Calculated properties

Within HSE06 hybrid DFT, Fe2Co3Ni (P4mm) is found to have a V/N of 11.6 Å3/atom.
Ru2Al3 (I4/mmm) (-2% uniaxial strain along [100]) was studied in PET-OMat-S (machine-learned potential), where its total energy per atom referenced to zero strain equals 4.034 meV per atom and its applied uniaxial stress (σ > 0 for tension) equals -4.700 GPa.
Within GGA-PBEsol, alpha-GeTe (R3m) (+3% uniaxial strain along [11-20]) is found to have a frequency of the lowest Γ-point optical mode (negative values denote imaginary frequencies) of 43.10 cm-1, a mean κ_lat (T = 300 K) of 3.176 W/(m·K), a basal-plane (⊥ c) lattice thermal conductivity at room temperature of 3.446 W/(m·K), a c-axis phonon thermal conductivity κph at room temperature of 2.635 W/(m·K) and a direction-averaged lattice contribution to the thermal conductivity at room temperature with every element isotopically pure of 3.235 W/(m·K). Measurements on GeTe (R3m) find a thermal conductivity of 3 W/(m K) (1e+21 carriers per cm³, 300 K, lattice part, pristine, p-type). Measurements on GeTe (rhombohedral, R3m) find a thermal conductivity of 3.37 W/(m K) (polycrystal, 7.8e+20 carriers per cm³, 298 K, lattice part).
Within SCAN, ScIn₄N₅ (#119) is found to have a directional harmonic mean hole mass ⟨1/mh*⟩⁻¹ of 0.596 m0.
CaZnOS (calcium zinc oxysulfide) (#186) (-1.5% strain applied along the [11-20] axis) was studied in HSE06 hybrid DFT, where its calculated Eg equals 4.03 eV. Experimentally, unstrained CaZnOS (P63mc) has a band gap of 4.27 eV (powder, diffuse reflectance).
KMg₂Cd₂Sb₃ (#166) was studied in PBEsol+D3(BJ), where its ΔHf equals -0.28 eV per atom.
Ba₃Mg₂As₄ (#12) (P = 1.5 GPa) was studied in SCAN, where its calculated Eg equals 0.00 eV.
Within r2SCAN meta-GGA, Al₅AsSb₄ (#160) is found to have a frequency of the lowest Γ-point optical mode (negative values denote imaginary frequencies) of 40.93 cm-1.
ScAu₅ (#123) was studied in r2SCAN meta-GGA, where its density of states within about 0.2 eV of the Fermi energy equals 0.359 states/eV per atom, its unscreened plasma energy averaged over polarisation directions equals 5.449 eV, its in-plane Drude plasma frequency equals 5.705 eV, its c-axis Drude plasma frequency equals 4.897 eV, its directionally averaged resistivity–mean free path product equals 12.83 10⁻¹⁶ Ω m² and its ρ0λ within the basal plane equals 12.39 10⁻¹⁶ Ω m².
Within GGA-PBEsol, Ti₂Mo₂CN (#44) is found to have a V/N of 12.2 Å3/atom.
BaSc₂As₂ (#139) was studied in GGA-PBEsol, where its frequency of the lowest Γ-point optical mode (negative values denote imaginary frequencies) equals 65.43 cm-1, its phonon-limited in-plane resistivity ρab at room temperature equals 56.53 μΩ·cm, its c-axis ρe-ph at room temperature equals 52.80 μΩ·cm, its EPC constant λ equals 0.343 and its electron MFP at room temperature equals 3.571 nm.
Within PET-OMat-S (machine-learned potential), Sc₂In₂GaN₅ (#12) is found to have a Voigt–Reuss–Hill shear modulus of 103.1 GPa, an isotropic Young's modulus in the Voigt–Reuss–Hill (VRH) scheme of 258.0 GPa, a Voigt-Reuss-Hill Poisson ratio ν_VRH of 0.252, an aggregate compressional wave velocity VP of 6.943 km/s, a transverse wave speed cT in a polycrystalline solid of 4.000 km/s and a Debye temperature derived from elastic moduli of 580.2 K.
Al₅P₂As₂Sb (#119) was studied in GGA-PBEsol, where its calculated Eg equals 0.87 eV.
Au3Si (Cmmm) was studied in r2SCAN meta-GGA, where its ΔHf equals 0.24 eV per atom.
Ba₂CuAu (#194) (-0.75% strain applied along the [1-100] axis) was studied in CHGNet 0.3.0 (machine-learned potential) (remark: without LO-TO splitting), where its highest Γ-point phonon frequency equals 116 cm-1.
Within r2SCAN meta-GGA, ScAuSe₂ (#164) is found to have a V/N of 21.6 Å3/atom.